Simulation summary

formula	symmetry	system	theory	remark	result	measured
alpha-lead(II) oxide	-	atomically thin sheet, 4 layers thick	HSE06@PBE	-	ionization potential 4.81 eV	-
rhombohedral In2ScAlO6	R3	-	DFT-PBEsol	-	electron effective mass 0.30 m_e	-
orthorhombic ordered Zr0.5Ti0.5Si	Pmn2_1	(010) surface, film thickness 6.7 Å	DFT-PBE	doubtful: it includes the strain energy of another functional's geometry	surface energy 2.42 J/m2	-
orthorhombic W2CoB2	Immm	(100) surface, film thickness 6.3 Å	DFT-PBEsol	-	density of states within about 0.2 eV of the Fermi level 0.552 states/eV per atom	-
rhombohedral GaAl3As3Sb	R3m	neutral Ga-site vacancy (V_Ga), relative to the pure elements, supercell of 32 atoms	DFT-PBEsol	-	formation energy 2.95 eV	-
MgCd2Te3	I-4m2	-	DFT-r2SCAN	-	lattice constant a 4.620 Å; lattice constant c 19.52 Å; density 5.036 g/cm³; mean distance to the nearest neighbour 2.817 Å; mean distance from Cd to its 4 nearest neighbours 2.840 Å	-
hexagonal HgZn2S3	P6_3mc	neutral Zn-site vacancy (V_Zn) (site 2 of 2), simulation box of 36 atoms	DFT-PBE	doubtful: the moment doesn't fit the electron count, so bands are partly filled on this k-mesh	net spin moment of the cell 0.749 μB; largest spin moment on one atom 0.078 μB	-
monoclinic wolframite scandium niobate	-	neutral native Sc interstitial (Sc_i), simulation box of 24 atoms	DFT-PBEsol	-	largest shift of a host atom 0.449 Å	-
rhombohedral Mg4InSb	R-3m	substitutional Ge impurity at the Sb site (Ge_Sb), 1/4 substitution	DFT-PBEsol	-	lattice constant a 4.722 Å; lattice constant c 23.51 Å; mean distance from the doped site to its 8 nearest neighbours 2.840 Å; change in volume per atom -2.565 %	-
orthorhombic HfTaNbC3	Imm2	-	DFT-r2SCAN	-	density of states within about 0.4 eV of the Fermi level 0.275 states/eV per atom	-
W3TeSe5	-	sheet	HSE06+D3(BJ)-ATM	doubtful	ionization potential 5.18 eV	-
L12 AuCu3	Pm-3m	(111) surface, 8.6 Å film	MACE-MPA-0 (machine-learned potential)	-	surface energy 0.99 J/m2	-
MnBiSbTe4	R3m	-	DFT-r2SCAN	-	largest spin moment on one atom 4.321 μB	-
orthorhombic Cs2PdPt2Se4	Fmmm	-	PET-OMat-S (machine-learned potential)	-	volume 31.3 Å³/atom	-
hexagonal HfN (hafnium nitride)	P6_3/mmc	(10-10) surface, film thickness 10.8 Å	DFT-PBEsol	-	mean distance to the nearest neighbour 2.210 Å; distance between the film's outermost nuclei 9.506 Å; shortest distance between two atoms 2.166 Å	-
orthorhombic ordered Sn0.5Si0.5O2	Cmmm	(010) surface, film thickness 13.0 Å	DFT-PBE	-	electron affinity 5.91 eV	-
Cd3ZnS2Se2	Cm	(010) surface, 10.4 Å film	Stillinger-Weber (force field)	-	surface energy 0.87 J/m2	-
monoclinic MoSSe	Cm	-	r2SCAN+D3(BJ)	-	calculated band gap 0.97 eV	MoSSe (P3m1): optical gap 1.68 eV (film, 1 layer, photoluminescence)
tetragonal ordered W0.5Mo0.5Si2	P4/mmm	(110) surface, film thickness 4.5 Å	DFT-PBEsol	-	work function 4.50 eV	-
tetragonal Ni3Zn2Ga	P4/mmm	(110) surface, film thickness 5.9 Å	DFT (LDA)	-	density of states within about 0.2 eV of the Fermi level 0.565 states/eV per atom	-
BaPbHfZrO6	Pmmm	-	DFT-PBEsol	doubtful	hole mass (harmonic mean over directions) 1.599 m_e	-
fluorite-type AuIn2	-	-	DFT-r2SCAN	-	density of states within about 0.2 eV of the Fermi level 0.335 states/eV per atom; mean Fermi velocity 11.97 10⁵ m/s	-
Rb4B4Se9S3	P1	-	PET-MAD-S 1.6+D3(BJ) (machine-learned potential)	-	formation energy -0.75 eV/atom	-
L12 ScIr3	-	(111) surface, film thickness 9.0 Å	DFT-PBEsol	-	mean distance to the nearest neighbour 2.710 Å; distance between the film's outermost nuclei 6.873 Å; shortest distance between two atoms 2.700 Å	-
Co9S8	I4/mmm	neutral Co-on-S antisite (4-fold site), 34-atom cell, S-rich	DFT-PBE	-	formation energy 5.21 eV	-
CsPbI2Br perovskite	P4/mmm	-	PBE+D3(BJ)	-	hole mass (harmonic mean over directions) 0.146 m_e	-
Ge2SbScSe5	P3m1	sheet, 1 layer	DFT (LDA)	doubtful	ionization potential 5.17 eV	-
cubic Co3Mn	Pm-3m	(111) surface, film thickness 7.9 Å	DFT-PBEsol	doubtful	work function 5.34 eV	-
zinc-blende ZnS	F-43m	-	Stillinger-Weber (force field)	-	volume 19.7 Å³/atom	volume 19.84 Å³/atom (diffraction)
tetragonal LaScGe	I4/mmm	(100) surface, film thickness 4.3 Å	DFT-r2SCAN	-	calculated band gap 0.00 eV	-
SnGeSi	C2/m	(100) surface, 18.7 Å film, hydrogen-capped	DFT-PBE	-	ionization potential 4.19 eV	-
rhombohedral ordered Sn0.2Si0.8C	R3m	neutral Si-on-Sn antisite (Si_Sn), simulation box of 40 atoms	HSE06@PBE	-	calculated widest gap near the Fermi level 2.208 eV; calculated gap between filled and empty levels 2.208 eV	-